First-principles data

With r2SCAN meta-GGA, we obtain for MoNiPt (Imm2, #44) an average volume per atom of 13.7 Å3/atom.
With r²SCAN+rVV10, we obtain for YCu2Te3 (C2/m) an average volume per atom of 26.8 Å3/atom.
Experiment gives LiSr3Be3(BO3)3F4 (R3m) a volume of 11.13 Å³/atom (153 K, diffraction). With r2SCAN meta-GGA, we obtain for LiSr3Be3(BO3)3F4 (R3m, #160) an average volume per atom of 11.4 Å3/atom.
Calculations on Sc8Ag (I4/mmm) with r2SCAN meta-GGA yield an average volume per atom of 23.8 Å3/atom.
With r²SCAN+rVV10, we obtain for C15H12S4 (P2_12_12, #18) an average volume per atom of 11.0 Å3/atom.
As measured, Na2CuP4O12 (C2/c) has a volume of 12.63 Å³/atom (diffraction). Calculations on Na2CuP4O12 (C2/c, #15) with r²SCAN+U yield an average volume per atom of 12.8 Å3/atom.
With r2SCAN meta-GGA, we obtain for RbLiRe2O8 (C2/m, #12) an average volume per atom of 17.4 Å3/atom.
Calculations on Hf4Fe7Si6 (Im-3m, #229) with r2SCAN meta-GGA yield an average volume per atom of 13.5 Å3/atom.
Calculations on C12H24Br8Fe2N24Zn (P-3) with r²SCAN+rVV10 yield an average volume per atom of 13.3 Å3/atom.
Calculations on RbAlUS4 (P-1, #2) with r²SCAN+rVV10 yield an average volume per atom of 26.2 Å3/atom.
With r2SCAN meta-GGA, we obtain for KEuMnH6 (F-43m, #216) an average volume per atom of 12.0 Å3/atom.
With r2SCAN meta-GGA, we obtain for NiIrVS4 (Imma, #74) an average volume per atom of 16.6 Å3/atom.
With r²SCAN+rVV10, we obtain for EuUBr6 (C2/c) an average volume per atom of 37.0 Å3/atom.
Measurements on Rb2S (Fm-3m) find a volume of 37.31 Å³/atom (diffraction). Calculations on Ni2In-type dirubidium sulfide with r²SCAN+rVV10 yield an average volume per atom of 31.6 Å3/atom.
Calculations on Ag6Al (C2/m, #12) with r2SCAN meta-GGA yield an average volume per atom of 16.9 Å3/atom.
With r2SCAN meta-GGA, we obtain for Cu6AlSi (Pmm2, #25) an average volume per atom of 11.8 Å3/atom.
With r2SCAN meta-GGA, we obtain for Sc6GeTe3S2 (C2/m, #12) an average volume per atom of 22.0 Å3/atom.
Experimentally, NbF5 (C2/m) has a volume of 14.72 Å³/atom (diffraction). Calculations on niobium(V) fluoride (C2/m, #12) with r²SCAN+rVV10 yield an average volume per atom of 13.3 Å3/atom.
Calculations on Y6PtAg5 (Cmmm) with r2SCAN meta-GGA yield an average volume per atom of 23.3 Å3/atom.
Calculations on Cs2TeSe4 (C2/m, #12) with r²SCAN+rVV10 yield an average volume per atom of 35.1 Å3/atom.
With r2SCAN meta-GGA, we obtain for TlCdGaF6 (Imma, #74) an average volume per atom of 15.3 Å3/atom.
Calculations on Li2PtS2 (Immm, #71) with r2SCAN meta-GGA yield an average volume per atom of 16.8 Å3/atom.
With r2SCAN meta-GGA, we obtain for TiW2AlC2 (P63/mmc) an average volume per atom of 12.1 Å3/atom.
With r2SCAN meta-GGA, we obtain for CaLa2Pt (Cmcm, #63) an average volume per atom of 31.5 Å3/atom.
With r²SCAN+U, we obtain for Sr2PdPuO6 (R-3, #148) an average volume per atom of 13.9 Å3/atom.
With r²SCAN+rVV10, we obtain for La3MgO (Pm-3m, #221) an average volume per atom of 26.5 Å3/atom.
Calculations on Rb3K4NaCl8 (R-3m) with r²SCAN+rVV10 yield an average volume per atom of 31.2 Å3/atom.
Calculations on ZnIn2GaSn2 (Ibam, #72) with r2SCAN meta-GGA yield an average volume per atom of 24.6 Å3/atom.
With r²SCAN+rVV10, we obtain for FrAgZrSe3 (Cmcm, #63) an average volume per atom of 28.4 Å3/atom.
With r2SCAN meta-GGA, we obtain for CaYPt (P-62m) an average volume per atom of 25.7 Å3/atom.
With r2SCAN meta-GGA, we obtain for Li2LaIO6 (R-3) an average volume per atom of 12.6 Å3/atom.
Calculations on PdAu8Zn2 (C2/m, #12) with r2SCAN meta-GGA yield an average volume per atom of 16.6 Å3/atom.